Simulation summary

Compound & Space group & System & Functional & Remark & Result & measured \\
\hline
InGaO$_3$ II & - & uniaxially strained by +1.5% along [0001] & HSE06@PBE & - & calculated smallest direct gap 3.312 eV & unstrained InGaO3 (β-Ga2O3 type, C2/m): band gap = 3.3 eV (approximate) \\
In$_2$AlGaO$_6$ & R3, no. 146 & biaxially strained by +0.8% in the (0001) plane & GGA-PBEsol & - & calculated smallest direct gap 2.237 eV & - \\
Zr$_7$C$_3$N$_4$ & C2/m, no. 12 & biaxially strained by +1.6% in the (001) plane & GGA-PBE & - & lattice constant a 14.57 Å; lattice constant b 3.339 Å; lattice constant c 8.000 Å; density 6.752 g/cm³; mean distance to the nearest neighbour 2.321 Å; shortest distance from N to its first shell of neighbours 2.315 Å & - \\
HfTi$_3$O$_8$ & Cm, no. 8 & biaxially strained by +2.4% in the (010) plane & r2SCAN+rVV10 & - & calculated smallest direct gap 3.449 eV & - \\
KCuMoN$_2$ & P-4m2, no. 115 & uniaxially strained by -0.5% along [100] & GGA-PBE & - & density of states within about 0.2 eV of the Fermi level 0.579 states/eV per atom; energy relative to the unstrained cell 0.238 meV/atom; uniaxial stress, positive in tension -0.687 GPa & - \\
LuF3 & P-3m1 & +2.4% biaxial strain in the (0001) plane & GGA-PBE & - & volume 14.4 Å³ per atom & - \\
Cd$_8$S$_4$Se$_3$Te & P3m1, no. 156 & - & r2SCAN meta-GGA & - & density 5.187 g/cm³; mean distance to the nearest neighbour 2.596 Å; lattice constant a 4.285 Å; lattice constant c 28.02 Å; mean distance from the Cd site to its 4 nearest neighbours 2.628 Å & - \\
SnCO$_4$ & P2$_1$, no. 4 & - & PBE+D3 & doubtful & hole mass (harmonic mean over directions) 4.061 m_e & - \\
NbCrMo & P3m1, no. 156 & constrained to the NbWMo lattice & GGA-PBEsol & - & density of states within about 0.2 eV of the Fermi level 0.648 states/eV per atom; mean Fermi velocity 5.820 10⁵ m/s & - \\
monoclinic NaNiO$_2$ & - & - & GGA-PBE & - & volume 10.2 Å³ per atom & volume = 9.98 Å³/atom (diffraction) \\
defect chalcopyrite CdGa$_2$Se$_4$ & - & biaxially strained by +4.5% in the (001) plane & GGA-PBEsol & - & hole mass (harmonic mean over directions) 0.793 m_e; energy relative to the unstrained cell 11.66 meV/atom; mean in-plane stress, positive in tension 1.567 GPa & - \\
In$_2$PAs & P-4m2, no. 115 & - & PBE+rVV10L & without LO-TO splitting & highest zone-center phonon frequency 285 cm⁻¹ & - \\
Sr$_2$SnZrO$_6$ & Pmm2, no. 25 & - & MACE-MPA-0 (machine-learned potential) & - & volume 14.3 Å³ per atom & - \\
tetragonal TlInSe$_2$ & I4/mcm, no. 140 & - & PET-OMAD-S (machine-learned potential) & - & formation energy -0.49 eV per atom & - \\
Si$_3$Ge$_5$ & P-43m, no. 215 & biaxially strained by +0.5% in the (001) plane & GGA-PBE & - & volume 22.7 Å³ per atom & - \\
Ge$_2$Si & P-3m1, no. 164 & - & GFN1-xTB (tight binding) & - & volume 23.4 Å³ per atom & - \\
KSrN & P42/mmc & - & TPSS & doubtful: it includes the strain energy of another functional's geometry & formation energy 0.33 eV per atom & - \\
KAuMnS$_2$ & I-4m2, no. 119 & - & SCAN & not the ground state & net magnetic moment 1.00 μB per atom & - \\
AgCuS & Pnma, no. 62 & - & GGA-PBE & - & lattice constant a 8.335 Å; lattice constant b 4.025 Å; lattice constant c 6.644 Å; density 6.064 g/cm³; mean distance to the nearest neighbour 2.330 Å; shortest distance from Cu to its first shell of neighbours 2.256 Å & AgCuS (stromeyerite, Cmcm): density = 6.26 g/cm³ (from X-ray cell) \\
Cs$_3$LuV$_2$O$_8$ & P-3m1, no. 164 & - & PBE+U & - & volume 19.5 Å³ per atom & - \\
Mo$_4$S$_7$Se & Pm, no. 6 & biaxially strained by -1.5% in the (001) plane & GFN1-xTB (tight binding) & doubtful: it relaxed to a cell whose proportions differ from the given one's by over 8% & energy relative to the unstrained cell 4.820 meV/atom; mean in-plane stress, positive in tension -2.898 GPa & - \\
raspite (PbWO$_4$) & P2$_1$/c, no. 14 & uniaxially strained by -0.5% along [100] & HSE06 hybrid DFT & - & calculated smallest direct gap 3.607 eV & unstrained PbWO4 (P21/c): optical gap = 3.75 eV (6 K, exciton band from reflectance with Kramers-Kronig analysis) \\
SnSSe & C2/m, no. 12 & uniaxially strained by +0.5% along [010] & PET-OMAD-S+D3(BJ) (machine-learned potential) & - & volume 22.4 Å³ per atom & - \\
Li$_2$CuO$_2$ & C2/c, no. 15 & uniaxially strained by -1% along [100] & WC & - & calculated band gap 0.00 eV & - \\
SnSi$_3$C$_4$ & P-43m, no. 215 & uniaxially strained by -0.8% along [111] & GGA-PBE & - & mean electron effective mass 0.57 electron masses & - \\
ZnGa2S4 & Aem2 & - & PET-MAD-S 1.6 (machine-learned potential) & - & formation energy -0.91 eV per atom & - \\
K$_2$Cd$_3$Ga$_3$ & R3m, no. 160 & - & r2SCAN meta-GGA & doubtful: it includes the strain energy of another functional's geometry & formation energy 0.13 eV per atom & - \\
NiSnV2O8 & C2/m & - & DFT-LDA & doubtful: it includes the strain energy of another functional's geometry & formation energy -2.12 eV per atom & - \\
AgNbO$_3$ & Fd-3m, no. 227 & - & r2SCAN meta-GGA & - & shear modulus (Hill average) 60.09 GPa; Young's modulus (Hill average) 156.8 GPa; elastic constant C11 197.6 GPa; elastic constant C12 101.6 GPa; elastic constant C44 69.84 GPa & - \\
SnSi$_3$ & P-4m2, no. 115 & biaxially strained by -1% in the (110) plane & GGA-PBE & doubtful: the gap is so narrow that the bands may be inverted & mean electron effective mass 0.26 electron masses & - \\
LaLuSc$_2$O$_6$ & R32, no. 155 & - & GGA-PBEsol & - & density 6.614 g/cm³; mean distance to the nearest neighbour 2.103 Å; lattice constant a 5.647 Å; lattice constant c 13.63 Å; mean distance from the Sc site to its 6 nearest neighbours 2.076 Å & - \\
Ru$_2$Pb$_3$ & P-4c2, no. 116 & - & GGA-PBEsol & - & volume 20.6 Å³ per atom & - \\